Cu2MgSiSe3S (120) surface (Pmn2_1) by r²SCAN -> surface energy per unit area 0.28 J/m²
SbAsS3 (Pnma) by r²SCAN+rVV10 -> calculated minimum direct band gap 1.65 eV
Sc8OsIn23 (P4/mmm) by r²SCAN -> mean atomic volume 22.0 Å3/atom
Ca2Ti3O8 (C2/m) by r²SCAN+rVV10 -> compression modulus 144 GPa
Zr6ZnGa (112) surface (P4/mmm) by r²SCAN -> surface energy per unit area 1.75 J/m²
CsSn4O8 (I4/m) by r²SCAN -> mean atomic volume 14.7 Å3/atom
LiTa6O15 (Pmc2_1) by r²SCAN -> compression modulus 178 GPa
CuAuGa2O4 (P-6m2) by r²SCAN -> splitting between the lowest and next conduction bands at the conduction band minimum 1.70 eV, smallest separation ΔE_min to the next band for near-edge hole states 0.20 eV, lowest hole effective mass in any crystal direction 0.49 m_e, largest principal effective mass of holes 29.05 m_e, splitting between the spin-up and spin-down valence band maxima 0.00 eV, VB1–VB2 splitting at the VBM 0.30 eV
Cu2ZnSiS4 (Pc) by r²SCAN+rVV10 -> compression modulus 90 GPa
orthorhombic Ca2Si (Pnma) by r²SCAN+rVV10 -> compression modulus 40 GPa
UFe2Al10 (010) surface (Cmcm) by r²SCAN -> surface energy per unit area 1.40 J/m²
Ag2CdSiS4 (I-42m) by r²SCAN+rVV10 -> mean atomic volume 21.9 Å3/atom
Li2SrGeS4 (I-42m) by HSE06 -> minimum site-exchange energy of two unlike atoms 1.52 eV
hexagonal Mn3Sn (P6_3/mmc) by r²SCAN -> largest atomic magnetic moment 3.90 μ_B, μ_0M_s 0.00 T, modulus of the electron spin polarization P(EF) 0.00 %, energy of the lowest non-ferromagnetic order relative to the ferromagnetic state -37 meV per magnetic atom [measured: ordered moment = 3 μB (hexagonal, AB-stacked breathing kagome, for Mn, neutron diffraction)]
monoclinic LaVO4, neutral O vacancy defect, O-rich by HSE06 -> ΔEf 4.40 eV
Hf20Ag3ZnSn12 (P-31m) by r²SCAN -> density 11.91 g/cc, ΔE vs. competing phases 20 meV per atom, cohesive energy 5.31 eV per atom, total density of states (TDOS) at EF 0.58 per eV per atom